Calculated properties

Compound, Space group, Case, experiment, Method, Result
2H-germanium, -, [1-100] axis strained uniaxially by -1.5%, "unstrained Ge (Fd-3m): volume = 22.64 Å³/atom (298 K, diffraction)", r2SCAN, volume 22.6 Å³ per atom
CaBi2O4, #12, -, -, HSE06+D3(BJ), theoretical band gap 3.72 eV